Simulation summary

Formula	Space group	Case	Functional	Remark	Result	lab value
CsSn2Cl5	#140	biaxial ε_∥ = +1%, (001) plane	PBE	-	lattice parameter a 8.311 Å; unit-cell parameter c 15.45 Å; D_calc 3.409 g/cm3; average nearest-neighbour interatomic distance 2.784 Å; minimum first-shell coordination distance d_min of Cs 3.690 Å; longest Cs–neighbour distance in the first coordination sphere 3.862 Å	unstrained CsSn2Cl5 (I4/mcm): a = 8.153, c = 14.882 Å (diffraction)
B2CSe	#156	-	PBE	doubtful: it includes the strain energy of another functional's geometry	heat of formation 0.27 eV per atom	-
Na6SbBi	#187	uniaxial strain ∥ [1-100]: +1%, transverse dimensions constant	PBE	-	strain energy per atom 0.334 meV/atom; uniaxial stress (tension positive) 0.344 GPa	-
2H-MoTe2	-	biaxial ε_∥ = +2%, (0001) plane	LDA	without LO-TO splitting	highest optical phonon frequency at Γ 294 cm-1	unstrained MoTe2 (P63/mmc): highest zone-centre phonon 290 cm⁻¹ (micro-Raman)